DFT results

FeNi4In5 (space group No. 123) by GGA-PBEsol -> formation energy -0.05 eV per atom
CoGe2F6 (space group No. 2) by PBEsol+DMFT -> largest lasting moment of a d shell in the paramagnet 2.928 μB, largest instantaneous moment of a d shell 2.940 μB
KZr3O6 (space group No. 8) by r²SCAN -> volume 13.5 Å³ per atom
Ru3Ge (space group No. 225) by GAM -> net magnetic moment 0.71 μB per atom
AlNi7 (space group P2/m) by BEEF-vdW -> density of states within about 0.2 eV of the Fermi level 1.476 states/eV per atom, spin polarisation near the Fermi level -65.18 %, largest spin moment on one atom 0.590 μB
W2Mo2P5As3 (space group No. 8) by PET-OMAD-S (machine-learned potential) -> shear modulus (Hill average) 103.8 GPa, Young's modulus (Hill average) 259.2 GPa, Poisson's ratio (Hill average) 0.249, longitudinal speed of sound in a polycrystal 6.047 km/s, transverse speed of sound in a polycrystal 3.497 km/s, elastic Debye temperature 465.4 K
Cs2RhBr5 (space group No. 123) by r²SCAN -> formation energy -1.40 eV per atom
SmCo2P2 (space group No. 139), -0.8% uniaxial strain along [001] by SevenNet-0 (machine-learned potential) -> energy relative to the unstrained cell 0.250 meV/atom, uniaxial stress, positive in tension -0.715 GPa
Rb2TeCl4Br2 (space group No. 139), on the lattice of Cs2TeCl4Br2 by WC -> mean electron effective mass 0.66 electron masses
GdPd3B (space group No. 221) by GGA-PBEsol -> density 10.35 g/cm³, mean distance to the nearest neighbour 2.315 Å, lattice constant a 4.276 Å, mean distance from the Gd site to its 12 nearest neighbours 3.024 Å [measured: a = 4.146 Å (diffraction)]
Sr2CdSb2 (space group No. 36) by HSEsol -> theoretical band gap 1.07 eV
zirconium germanate (space group No. 141) by r²SCAN -> mean electron effective mass 0.63 electron masses